We ran PET-OMat-S (machine-learned potential) on orthorhombic Cd2GaTaP4 [No. 25] (lattice fixed to that of Cd2GaTaAs4) (remark: without LO-TO splitting) and found that its highest zone-center phonon frequency is 359 cm⁻¹. When rhombohedral NaLuS2 [No. 166] (sheared by +3.6% between the [1-100] and [11-20] axes) is calculated with PBEsol+D3 (remark: without LO-TO splitting), the highest zone-center phonon frequency is 294 cm⁻¹. We ran DFT-PBEsol on rhombohedral AlInO3 [No. 161] (remark: without LO-TO splitting) and found that its highest zone-center phonon frequency is 676 cm⁻¹. We ran PBE+D3(BJ) on tetragonal Zn2SeS [No. 115] (remark: without LO-TO splitting) and found that its highest zone-center phonon frequency is 289 cm⁻¹. When hexagonal LaI3 [No. 176] is calculated with PET-MAD-S 1.6 (machine-learned potential) (remark: without LO-TO splitting), the highest zone-center phonon frequency is 114 cm⁻¹. We ran PET-OMat-S (machine-learned potential) on monoclinic PdP2 [No. 15] ((001) plane strained biaxially by +1%) (remark: without LO-TO splitting) and found that its highest zone-center phonon frequency is 438 cm⁻¹. We ran PET-MAD-S 1.6 (machine-learned potential) on a nanosheet of InTe (lattice fixed to that of InSe) (remark: without LO-TO splitting) and found that its highest zone-center phonon frequency is 228 cm⁻¹. When LuCrO3 [Pnma] is calculated with DFT-PBE (remark: not the ground state; without LO-TO splitting), the highest zone-center phonon frequency is 624 cm⁻¹. We ran MACE-MPA-0 (machine-learned potential) on SnGe [P63mc] (-2.4% uniaxial strain along [0001]) (remark: without LO-TO splitting) and found that its highest zone-center phonon frequency is 194 cm⁻¹. When trigonal Be2BiCl [No. 156] is calculated with PBE+D3(BJ) (remark: without LO-TO splitting), the highest zone-center phonon frequency is 419 cm⁻¹. When trigonal AuScSe2 [No. 156] ((11-20) plane strained biaxially by +1.2%) is calculated with PET-OMAD-S (machine-learned potential) (remark: without LO-TO splitting), the highest zone-center phonon frequency is 289 cm⁻¹. When YTlTe2 [I4/mcm] is calculated with DFT-PBEsol (remark: without LO-TO splitting), the highest zone-center phonon frequency is 184 cm⁻¹. When hcp Ir [No. 194] is calculated with DFT-PBE (remark: without LO-TO splitting), the highest zone-center phonon frequency is 194 cm⁻¹. When trigonal YSc2N3 [No. 164] is calculated with DFT-PBE (remark: without LO-TO splitting), the highest zone-center phonon frequency is 605 cm⁻¹. In experiments on InN (F-43m), the highest zone-centre phonon is 457 cm⁻¹ (film, Raman scattering). We ran DFT-PBE on rock-salt InN (remark: without LO-TO splitting) and found that its highest zone-center phonon frequency is 242 cm⁻¹. When BaSrAs [I4/mmm] is calculated with SevenNet-l3i5 (machine-learned potential) (remark: without LO-TO splitting), the highest zone-center phonon frequency is 143 cm⁻¹. We ran DFT-PBEsol on hexagonal CsCdBr3 (remark: without LO-TO splitting) and found that its highest zone-center phonon frequency is 182 cm⁻¹. When monoclinic Tl6ClBr5 [No. 12] is calculated with SevenNet-l3i5 (machine-learned potential) (remark: without LO-TO splitting), the highest zone-center phonon frequency is 84 cm⁻¹. When tetragonal MgSnP2 [No. 122] is calculated with MACE-MPA-0 (machine-learned potential) (remark: without LO-TO splitting), the highest zone-center phonon frequency is 343 cm⁻¹. We ran SevenNet-l3i5 (machine-learned potential) on LaAlSc2O6 [P3m1] (remark: without LO-TO splitting) and found that its highest zone-center phonon frequency is 574 cm⁻¹. When LiIrGa2 [Fm-3m] is calculated with MACE-MPA-0 (machine-learned potential) (remark: without LO-TO splitting), the highest zone-center phonon frequency is 326 cm⁻¹. We ran DFT-PBE on trigonal CdSiCS [No. 156] (-1.5% uniaxial deformation along [0001]) (remark: without LO-TO splitting) and found that its highest zone-center phonon frequency is 611 cm⁻¹. We ran PET-MAD-S 1.6 (machine-learned potential) on rhombohedral Sn2GePb [No. 160] (remark: without LO-TO splitting) and found that its highest zone-center phonon frequency is 203 cm⁻¹. When tetragonal Ga2PAs [No. 115] is calculated with DFT-PBE (remark: without LO-TO splitting), the highest zone-center phonon frequency is 347 cm⁻¹. When cubic NbMo [No. 221] is calculated with DFT-PBE (remark: without LO-TO splitting), the highest zone-center phonon frequency is 249 cm⁻¹. In experiments on unstrained GaN (F-43m), the highest zone-centre phonon is 552 cm⁻¹. When zinc-blende GaN (ε = +2.4% along [001], all other strain components zero) is calculated with PET-OMAD-S (machine-learned potential) (remark: without LO-TO splitting), the highest zone-center phonon frequency is 514 cm⁻¹. Experiment gives unstrained MgO (rocksalt, Fm-3m) a highest zone-centre phonon of 396.5 cm⁻¹ (single crystal, 295 K, infrared reflectance). We ran rigid-ion Morse (force field) on wurtzite MgO (ε = +2.4% along [0001], all other strain components zero) (remark: without LO-TO splitting) and found that its highest zone-center phonon frequency is 601 cm⁻¹. We ran PET-MAD-S 1.6+D3(BJ) (machine-learned potential) on W2Mo2S3Te5 [Pm] (remark: without LO-TO splitting) and found that its highest zone-center phonon frequency is 376 cm⁻¹. In the lab, InSb (F-43m) shows a highest zone-centre phonon of 179.5 cm⁻¹ (300 K, THz-TDS and far-FTIR reflectivity). When wurtzite InSb [P63mc] is calculated with PET-OMat-S (machine-learned potential) (remark: without LO-TO splitting), the highest zone-center phonon frequency is 163 cm⁻¹. As measured, K3NaCr2O8 (P-3m1) has a highest zone-centre phonon of 943.5 cm⁻¹ (powder, 297 K, infrared absorption). When K3NaCr2O8 [P-3m1] is calculated with DFT-PBE (remark: without LO-TO splitting), the highest zone-center phonon frequency is 959 cm⁻¹. We ran DFT-PBEsol on Ta2O5 [Cmmm] (-1.6% biaxial strain in the (001) plane) (remark: without LO-TO splitting) and found that its highest zone-center phonon frequency is 922 cm⁻¹. When trigonal InAl2N3 [No. 156] (lattice fixed to that of GaAl2N3) is calculated with DFT-PBE (remark: without LO-TO splitting), the highest zone-center phonon frequency is 884 cm⁻¹.